AlSCl (P21/m) by DD-RSH-CAM => computed E_gap 6.22 eV
L12 TiPt3 (No. 221), -3% [110] uniaxial strain, lateral dimensions fixed by PBEsol+D3(BJ) => computed E_gap 0.00 eV
Ca5Au4Pb (No. 123) by MS-B86bl => computed E_gap 0.00 eV
Sc3Cu2Cd (No. 123) by r2SCAN => computed E_gap 0.00 eV
GaS (R-3m), +1.2% uniaxial strain along [11-20] by TASK => computed E_gap 2.64 eV; vs measured: GaS (3-layer polytype, R-3m): band gap = 2.55 eV (film, room-temperature photoluminescence)
C14H14B2N2O12Pt (P-1), at 1.5 GPa by HSE06+D3(BJ) => computed E_gap 2.82 eV
InAlSe2 (I-42d) by HSE06 => computed E_gap 2.03 eV
HfFe4Al8 (No. 139) by HSE06 => computed E_gap 0.00 eV